According to DFT (PBE), BaAlSiH (P3m1) (remark: without LO-TO splitting) has a top optical phonon of 1260 cm⁻¹. According to PET-OMat-S (machine-learned potential), AlCu (Pmmn) has an energy of formation of -0.2 eV per atom. In experiments on AlCu (C2/m), the formation enthalpy is -9.8 kcal/mol (298 K). According to AM05, anti-ReO3 Cu3N (-3.6% uniaxial strain along [001]) has a lowest optical phonon at the zone centre (negative if imaginary) of 51.58 cm⁻¹. According to r2SCAN meta-GGA, Al3GaO6 (R-3) (remark: doubtful: it includes the strain energy of another functional's geometry) has an energy relative to the R3 order of 1.174 meV/atom. According to PBE+D3(BJ), LiAuI4 (P21/c) (+1% biaxial strain in the (001) plane) has a volume of 32 Å³ per atom. Experiment gives unstrained LiAuI4 (P21/c) a volume of 33.09 Å³/atom (diffraction). At the HSE06@PBE level, a two-dimensional (2D) nanosheet of Pt4SeS7 (+0.5% biaxial strain in its plane) (remark: doubtful) shows an electron affinity of 4.4 eV. At the GFN1-xTB (tight binding) level, InGaAl4P6 (C222) (+1.5% uniaxial strain along [010]) shows an energy relative to the unstrained cell of 0.964 meV/atom and a uniaxial stress, positive in tension of 0.939 GPa. At the DFT-LDA level, AuBiH4 (Cmmm) shows a density of states within about 0.2 eV of the Fermi level of 0.246 states/eV per atom. According to optB88-vdW, FeO (P42/mmc) (on the lattice of CuO) has a density of states within about 0.2 eV of the Fermi level of 1.258 states/eV per atom, a mean Fermi velocity of 1.583 10⁵ m/s, a spin polarisation near the Fermi level of -51.95 % and a largest spin moment on one atom of 2.587 μB. Experimentally, FeO (Fm-3m) has an ordered moment of 4.03 μB (for Fe, for the composition Fe₀.₉₉O, at 8 K, by neutron diffraction, on a powder). According to RPBE, Pb2SnTiO6 (Amm2) (remark: doubtful: it includes the strain energy of another functional's geometry) has an energy of formation of -1.7 eV per atom. At the PET-MAD-S 1.6 (machine-learned potential) level, Pt2CuPb (Fm-3m) shows a volume of 17 Å³ per atom. According to DFT (PBE), ZrNbN2 (R-3m) (remark: doubtful: it includes the strain energy of another functional's geometry) has an energy relative to the P4/mmm order of -24.30 meV/atom. According to DFT (PBEsol), HgZnSeTe (Amm2) has a density of states within about 0.2 eV of the Fermi level of 0.216 states/eV per atom and a mean Fermi velocity of 8.040 10⁵ m/s. At the vdW-DF2 level, β-CsPbI3 (-3% biaxial strain in the (001) plane) shows an energy relative to the unstrained cell of 11.28 meV/atom and a mean in-plane stress, positive in tension of -1.259 GPa. At the PET-MAD-S 1.6 (machine-learned potential) level, Ti2NbVSi4 (Pmmm) (remark: without LO-TO splitting) shows a top optical phonon of 421 cm⁻¹. According to DFT (PBE), In5GaAs6 (Pm) (-0.75% biaxial strain in the (010) plane) has a volume of 28 Å³ per atom. According to rev-vdW-DF2, SnReSe4 (P2/m) has a net moment of 0.1 μB per atom. According to DFT (PBEsol), Sc3Co2Ge3 (Cmcm) (-1% biaxial strain in the (001) plane) has a density of states within about 0.4 eV of the Fermi level of 0.651 states/eV per atom, an energy relative to the unstrained cell of 2.390 meV/atom and a mean in-plane stress, positive in tension of -2.225 GPa. According to DFT (PBE), MnFe2Pt9 (P4/mmm) (on the lattice of MnFe2Ni9) has a density of states within about 0.4 eV of the Fermi level of 0.954 states/eV per atom, a spin polarisation near the Fermi level of -12.65 % and a largest spin moment on one atom of 3.113 μB. According to r2SCAN meta-GGA, SrMg2 (I4/mmm) has a density of states within about 0.4 eV of the Fermi level of 0.623 states/eV per atom. At the HSE06 hybrid DFT level, Pb2SSe (R-3m) (on the lattice of Sn2SSe) (remark: doubtful: the step to a band edge, which was taken from another method's bands, may not hold here) shows a calculated smallest direct gap of 0.195 eV. Measurements on unstrained PbS0.5Se0.5 (alloy, Fm-3m) find a band gap of 0.33 eV (300 K). At the MS2 level, zinc-blende GaAs (F-43m) shows a calculated band gap of 0.9 eV. In the lab, GaAs (F-43m) shows a band gap of 1.35 eV (ZnS type, 298 K). According to rev-vdW-DF2, Ge2Bi2Te5 (R3m) (+2.25% biaxial strain in the (0001) plane) has a strain normal to the (0001) plane of -1.875 %. At the MACE-MPA-0 (machine-learned potential) level, Ni6BC2 (P-62m) shows an elastic constant C11 of -599.2 GPa, an elastic constant C12 of 1140 GPa, an elastic constant C13 of 200.5 GPa, an elastic constant C33 of 283.1 GPa and an elastic constant C44 of 101.4 GPa.